- NbCoSi [R-3m]: HSE average volume per atom 14.9 Å^3/atom
- tetragonal FePt3Cu2 [P4/mmm]: GGA-PBEsol average volume per atom 13.4 Å^3/atom
- Heusler NbCo2Al [Fm-3m], -1% uniaxial strain along [001]: r²SCAN average volume per atom 13.1 Å^3/atom
- tetragonal NbCo4Ti5 [P4/mmm], at 9 GPa: r²SCAN average volume per atom 13.5 Å^3/atom
- monoclinic BaSrGeS4 [P2_1/m]: r²SCAN average volume per atom 26.8 Å^3/atom
- Pt2Ge3Se5 [R-3m]: PET-MAD-S 1.6 (machine-learned potential) average volume per atom 19.9 Å^3/atom
- monoclinic CrCoFe6Pt2Ni6 [Cm]: PET-OMat-S (machine-learned potential) average volume per atom 12.0 Å^3/atom
- monoclinic C8H24In2N2 [P2_1/c]: HSE06+D3 (remark: doubtful: two programs disagree under rVV10) average volume per atom 9.6 Å^3/atom
- cubic TiRuRhAl [F-43m]: r²SCAN average volume per atom 13.9 Å^3/atom
- rhombohedral NbS2 [R-3m], -1.2% biaxial strain in the (0001) plane: rVV10 average volume per atom 20.0 Å^3/atom
- tetragonal LaCoGa6 [P4/mmm]: vdW-DF-cx average volume per atom 18.1 Å^3/atom
- triclinic C6Br4F8N2O6 [P-1]: HSE06+D3(BJ) average volume per atom 16.9 Å^3/atom
- tetragonal BaMgIn3 [I-4m2], at 3 GPa: PET-OMAD-S (machine-learned potential) average volume per atom 26.6 Å^3/atom
- monoclinic Pd3Ni2 [C2/c], no spin: r²SCAN average volume per atom 13.2 Å^3/atom
- orthorhombic CuCrO4 [Cmcm]: PET-OMat-S (machine-learned potential) average volume per atom 12.2 Å^3/atom
- Fe5In [P4/mmm]: GGA-PBEsol average volume per atom 12.4 Å^3/atom
- Pb4Sn3S2Te5 [Cm]: GGA-PBEsol average volume per atom 30.1 Å^3/atom
- rhombohedral HfPd4Al3 [R-3m]: WC average volume per atom 15.2 Å^3/atom
- TiNi2Ga [P4/mmm], +1.6% biaxial strain in the (001) plane: GGA-PBEsol average volume per atom 12.8 Å^3/atom [lab value: unstrained TiNi2Ga (Fm-3m): volume = 12.71 Å³/atom (diffraction)]
- monoclinic Cd2Sn2AsSb3 [C2], -0.75% biaxial strain in the (100) plane: SG4 average volume per atom 32.3 Å^3/atom
- tetragonal PbZnSe2 [P4/mmm]: MACE-MPA-0 (machine-learned potential) average volume per atom 25.0 Å^3/atom
- tetragonal MoRu5Si4 [P4/mmm]: GGA-PBEsol average volume per atom 12.7 Å^3/atom
- tetragonal Pr2ZrO2 [I4/mmm]: MACE-MPA-0 (machine-learned potential) average volume per atom 23.1 Å^3/atom
- C2ClNO [P-1], at 1.5 GPa: PBEsol+D3(BJ) average volume per atom 14.0 Å^3/atom
- tetragonal Co2PdNi9 [P4/mmm]: SevenNet-0 (machine-learned potential) average volume per atom 11.2 Å^3/atom
- NaSeO2F [P21/m]: r²SCAN average volume per atom 14.8 Å^3/atom
- tetragonal MgAg2SiTe4 [I-42m], -1% uniaxial strain along [110]: PET-OMAD-S (machine-learned potential) average volume per atom 30.5 Å^3/atom
- monoclinic TaNO [C2/m], -1.6% biaxial strain in the (100) plane: GGA-PBEsol average volume per atom 13.2 Å^3/atom [lab value: unstrained TaNO (C2/m): volume = 13.51 Å³/atom (diffraction)]
- hexagonal TiTe [P-6m2]: GGA-PBEsol average volume per atom 20.4 Å^3/atom [lab value: TiTe (P63/mmc): volume = 20.34 Å³/atom (diffraction)]
- orthorhombic K2HgSnS2Te2 [Fmm2]: PET-MAD-S 1.6 (machine-learned potential) average volume per atom 37.5 Å^3/atom
- tetragonal Nb2N [I4_1/amd]: GGA-PBEsol average volume per atom 13.0 Å^3/atom
- rhombohedral Ba3MnO4 [R-3c]: GGA-PBEsol average volume per atom 18.2 Å^3/atom